- PtLiAu2 in #10: DFT (PBEsol) volume 15.5 Å³/atom
- LuS in #194: DFT (PBEsol) volume 19.2 Å³/atom; vs experiment: LuS (Fm-3m): volume = 18.82 Å³/atom (diffraction)
- Ga2AlAs3 in Cm, Cm order with 50% unlike pairs: DFT (PBE) volume 23.7 Å³/atom
- ordered In0.25Ga0.75Te0.5Se0.5 in #156, pressurized to 1 GPa: DFT (LDA) volume 26.8 Å³/atom
- Ca7La in #187, (0001)-plane biaxial strain: -1%: DFT (r2SCAN) volume 41.9 Å³/atom
- NaCuClI in #160, pressurized to 2 GPa: PET-OMAD-S (machine-learned potential) volume 23.7 Å³/atom
- Ge2Si3C3Sn2 in #156, (0001)-plane biaxial strain: +0.5%: rev-vdW-DF2 volume 16.8 Å³/atom
- Ta in #225: DFT (PBE) volume 18.8 Å³/atom; vs experiment: Ta (P-421m): volume = 18.41 Å³/atom (diffraction)
- BN in #194, (0001)-plane biaxial strain: -0.5%: DFT (LDA) volume 8.6 Å³/atom; vs experiment: unstrained BN (P63/mmc): volume = 9.04 Å³/atom (diffraction)
- gamma-CuI in #216: DFT (LDA) volume 26.0 Å³/atom; vs experiment: volume = 29.08 Å³/atom (diffraction)
- cubic spinel Zn2GeO4: rigid-ion Morse (force field) volume 10.0 Å³/atom; vs experiment: Zn2GeO4 (R-3): volume = 13.41 Å³/atom (diffraction)
- Co5Ni2Cu in #156: DFT (LDA) volume 10.1 Å³/atom
- ZrBeSi in #194, (10-10)-plane biaxial strain: -1.5%: DFT (PBEsol) volume 13.9 Å³/atom
- PdNi3Si8 in #65: DFT (PBE) volume 14.3 Å³/atom
- BiSb3SeTe5 in #8, (100)-plane biaxial strain: -1.2%: PBE+D3(BJ) volume 30.7 Å³/atom
- WSO6 in #123: DFT (PBE) volume 12.7 Å³/atom
- Ga6P5As in C222: DFT (PBEsol) volume 20.5 Å³/atom
- ordered Hf0.5Ti0.5N in #59: MACE-MPA-0 (machine-learned potential) volume 10.6 Å³/atom
- Li4SrSe2I2 in #123: RPBE volume 30.7 Å³/atom
- TiNbO4 in #65: DFT (PBE) volume 11.4 Å³/atom
- Ni2InBi in #25, pressurized to 4 GPa: DFT (PBEsol) volume 16.7 Å³/atom
- TbCoAgB2 in #119: DFT (PBEsol) volume 12.2 Å³/atom
- CsAg3O2 in #164: DFT (PBE) volume 27.7 Å³/atom
- Ge3Si11 in #160, -0.5% [0001] uniaxial strain: SevenNet-l3i5 (machine-learned potential) volume 21.0 Å³/atom
- ordered InGa0.5Al0.5S3 in #146: PET-OMAD-S+D3(BJ) (machine-learned potential) volume 19.0 Å³/atom
- Ba2AlTaO6 in #123, (100)-plane biaxial strain: +2%: DFT (LDA) volume 12.8 Å³/atom
- ordered Hf0.5Ti0.5IrSi2 in #6, pressurized to 4.5 GPa: MACE-MPA-0 (machine-learned potential) (remark: doubtful: it relaxed to a cell whose proportions differ from the given one's by over 8%) volume 14.3 Å³/atom
- Hf5CuSn3 in #193, (0001)-plane biaxial strain: -1%: DFT (PBEsol) volume 19.6 Å³/atom
- LaNi2As2 in I4/mmm, at 1.5 GPa: MACE-MPA-0 (machine-learned potential) volume 17.2 Å³/atom
- VSnS4 in #65, pressurized to 2 GPa: DFT (PBEsol) volume 19.8 Å³/atom
- SiBr4 in P21/c: r2SCAN+D3(BJ) volume 33.4 Å³/atom; vs experiment: volume = 33.91 Å³/atom (147 K, diffraction)
- K2NaBiF6 in #123: AM05 volume 19.3 Å³/atom